## Cs3(BF4)F2 (space group Cmc2_1)
r²SCAN results
non-SOC r2SCAN band gap: 5.62 eV

## PoS2 (space group C2/m)
r²SCAN results
non-SOC r2SCAN band gap: 1.18 eV

## Cs2KLiTe2 (space group Ibam)
r²SCAN results
non-SOC r2SCAN band gap: 2.72 eV

## Na2Ta4O11 (space group R-3c)
r²SCAN results
non-SOC r2SCAN band gap: 4.01 eV
measured: band gap = 4.1 eV (powder, UV-vis diffuse reflectance)

## sodium tetrafluorobromate (space group I4/mcm)
r²SCAN results
non-SOC r2SCAN band gap: 3.55 eV

## Na2LiBi (space group P6_3/mmc)
r²SCAN results
non-SOC r2SCAN band gap: 0.56 eV

## CsYTe3O8 (space group R-3)
r²SCAN results
non-SOC r2SCAN band gap: 3.85 eV

## Na3Ag(CO3)2 (space group C2/m)
r²SCAN results
non-SOC r2SCAN band gap: 2.78 eV

## C11H13ClN2O (space group P-1)
r²SCAN results
non-SOC r2SCAN band gap: 3.27 eV

## CsSrScF6 (space group Imma)
r²SCAN results
non-SOC r2SCAN band gap: 6.94 eV

## SrAsSe2F (space group P4/nmm)
r²SCAN results
non-SOC r2SCAN band gap: 0.36 eV

## Li2PbZnO4 (space group P2/m)
r²SCAN results
non-SOC r2SCAN band gap: 1.53 eV

## BaCeAcN3 (space group P2_1/m)
r²SCAN results
non-SOC r2SCAN band gap: 1.01 eV

## C12H8AgF3N2O4S (space group P-1)
r²SCAN results
non-SOC r2SCAN band gap: 2.06 eV

## C6H8N6O4 (space group P-1)
r²SCAN results
non-SOC r2SCAN band gap: 3.43 eV

## K2S3 (space group Cmc21)
r²SCAN results
non-SOC r2SCAN band gap: 1.59 eV

## C6H5Ag2BrO5S (space group P21/c)
r²SCAN results
non-SOC r2SCAN band gap: 2.77 eV

## K2AgPS4 (space group P-1)
r²SCAN results
non-SOC r2SCAN band gap: 2.66 eV

## C12H17NO5S (space group P-1)
r²SCAN results
non-SOC r2SCAN band gap: 4.18 eV

## Pb2(CO3)(S2O3) (space group Pnma)
r²SCAN results
non-SOC r2SCAN band gap: 3.17 eV

## Ba2Zn(BO3)2 (space group R-3m)
r²SCAN results
non-SOC r2SCAN band gap: 4.50 eV

## Sr3GeAs4 (space group Pnma)
r²SCAN results
non-SOC r2SCAN band gap: 0.87 eV

## C12H18O2S (space group P-1)
r²SCAN results
non-SOC r2SCAN band gap: 4.21 eV

## Ba5Ti2N6 (space group P-1)
r²SCAN results
non-SOC r2SCAN band gap: 1.82 eV